- BaYAg2 (P4/mmm): PET-OMAD-S (machine-learned potential) elastic constant C44 15.00 GPa, Poisson's ratio (Hill average) 0.313, longitudinal speed of sound in a polycrystal 3.077 km/s, transverse speed of sound in a polycrystal 1.605 km/s, elastic Debye temperature 178.1 K
- Co4Ni2Al9 (R3): DFT (r2SCAN) volume 13.4 Å³/atom
- Cd4HgO5 (C2/m), (100) surface, 4.8 Å film: DFT (r2SCAN) ionization energy 4.69 eV
- RhPd8 (I4/mmm): hybrid DFT (HSE06) (remark: doubtful: it includes the strain energy of another functional's geometry) energy of formation 0.04 eV/atom
- TaPd9In2 (I4/mmm): MACE-MPA-0 (machine-learned potential) shear modulus (Hill average) 65.58 GPa, Young's modulus (Hill average) 172.9 GPa, elastic constant C11 259.7 GPa, elastic constant C12 92.35 GPa, elastic constant C13 126.6 GPa, elastic constant C33 220.1 GPa
- ordered CdS0.2Se0.8 (I-4), (1 0 0) facet, 19.1 Å slab: r2SCAN+D3(BJ)-ATM ionization energy 5.80 eV
- VCoNi2Si5 (Imm2), (0 1 0) facet, 5.7 Å slab: SevenNet-l3i5 (machine-learned potential) surface energy 1.62 J/m2
- ordered Ge0.25Si0.75 (Pmm2), neutral Si monovacancy (V(Si)) (next to 2 Ge and 2 Si), 32-atom simulation cell: SCAN+rVV10 (remark: doubtful: the moment doesn't fit the electron count, so bands are partly filled on this k-mesh) net spin moment of the cell 0.813 μB, largest spin moment on one atom 0.183 μB
- Ag2Al (P2/m), Hg substituting for Ag (next to 10 Ag and 2 Al), 1 in 16: DFT (r2SCAN) lattice constant a 5.012 Å, lattice constant b 2.891 Å, lattice constant c 7.109 Å, mean distance from the doped site to its 12 nearest neighbours 2.906 Å, change in volume per atom 1.149 %
- NiCuZnAl (P4mm): DFT-PBEsol bulk modulus 151 GPa
- Rh3NiB2 (C2/m), neutral Ni monovacancy (V(Ni)), 36-atom simulation cell: hybrid DFT (HSE06) density of states within about 0.4 eV of the Fermi level 0.420 states/eV per atom
- MnAu5Al (P4/mmm), neutral Mn monovacancy (V(Mn)), 28-atom supercell, referenced to the pure elements: DFT-PBEsol defect formation energy 0.36 eV
- Au2Zn2In (I4/mmm), (1 0 1) facet, 10.7 Å slab: BEEF-vdW work function 4.42 eV
- Al4PAsSb2 (P3m1), Ga on the Al site (Ga(Al)) (next to 1 As and 3 Sb), substituted fraction x = 1/36: DFT (r2SCAN) lattice constant a 4.143 Å, lattice constant c 13.67 Å, mean distance from the doped site to its 4 nearest neighbours 2.559 Å, change in volume per atom -0.056 %
- TiCu2 (Cmcm), (1 0 0) facet, 7.9 Å slab: hybrid DFT (HSE06) density of states within about 0.4 eV of the Fermi level 0.798 states/eV per atom
- RhCo8 (I4/mmm), neutral Co monovacancy (V(Co)) (next to 10 Co and 2 Rh), 27-atom cell, Rh-rich growth conditions: GAM (remark: doubtful: it includes the strain energy of another functional's geometry) defect formation energy 2.29 eV
- BaBi2O6 (P-31m), (10-11) facet, 7.4 Å slab: hybrid DFT (HSE06) surface energy 0.64 J/m2
- NiAuSn4 (P2_1/c), (0 0 1) facet, 6.6 Å slab: hybrid DFT (HSE06) (remark: doubtful: it includes the strain energy of another functional's geometry) surface energy 0.37 J/m2
- MgCdZn2O4 (I-42m), neutral Mg monovacancy (V(Mg)), 32-atom supercell, referenced to the pure elements: DFT (r2SCAN) defect formation energy 8.82 eV
- chalcopyrite ZnGeAs2 (I-42d), Pt substituting for Ge, 1 in 8: DFT (r2SCAN) substitution energy 0.91 eV
- chalcopyrite magnesium silicon arsenide, Fe on the Si site (Fe(Si)), substituted fraction x = 1/8: MS-PBEl theoretical widest gap near the Fermi level 0.525 eV, theoretical gap between filled and empty levels 0.000 eV; vs lab value: undoped MgSiAs2 (I-42d): band gap = 1.83 eV
- FeBiO4 (I4_1md), (1 1 0) facet, 7.3 Å slab: hybrid DFT (HSE06) work function 6.30 eV
- Ba2Cu2CoO2S2 (I4/mmm), neutral interstitial He atom (He(i)), 36-atom simulation cell: HSE12 (remark: doubtful: the run may have ended in a false, metastable or unconverged electronic or spin state) net spin moment of the cell 8 μB
- chalcopyrite ZGP (I-42d), Pt on the Ge site (Pt(Ge)), substituted fraction x = 1/8: r2SCAN+D3(BJ) theoretical widest gap near the Fermi level 0.581 eV, theoretical gap between filled and empty levels 0.000 eV; vs lab value: undoped ZnGeP2 (I-42d): band gap = 2.0 eV (single crystal, absorption edge and electroreflectance)
- CaH2PbO2Br2 (Cm), N on the O site (N(O)) (3-fold site), substituted fraction x = 1/8: PBE0 (remark: doubtful) theoretical widest gap near the Fermi level 2.837 eV
- Y4PdAg2Ga (R-3m), Cd on the Ga site (Cd(Ga)), substituted fraction x = 1/4: N12 density of states within about 0.4 eV of the Fermi level 0.722 states/eV per atom
- Au2Ag6Sb, (010) slab, ~13 Å thick, indexed on the ordered crystal's axes, outermost Ag replaced by Hg: mBEEF work function 4.56 eV
- Bi3SbSTe5 (Cm), neutral Bi-on-Te antisite (site 2 of 5), 30-atom cell: DFT (LDA) (remark: doubtful) net spin moment of the cell 0.000 μB, largest spin moment on one atom 0.000 μB
- Fr2ThI6 (P-3m1): DFT-PBEsol volume 46.6 Å³/atom
- SrAgBiSe3 (P2_1/m): rev-vdW-DF2 (remark: doubtful: it includes the strain energy of another functional's geometry) energy of formation -0.85 eV/atom
- WMoGeSi3 (P4/mmm), neutral Si monovacancy (V(Si)) (next to 1 Ge, 4 Mo, 4 Si and 1 W), 48-atom supercell, referenced to the pure elements: optPBE-vdW (remark: doubtful: it includes the strain energy of another functional's geometry) defect formation energy 2.07 eV
- Ta7GeCo4 (Immm), two dopants in close proximity: hybrid DFT (HSE06) (remark: doubtful: it includes the strain energy of another functional's geometry) interaction energy of the pair (negative for attraction) -0.236 eV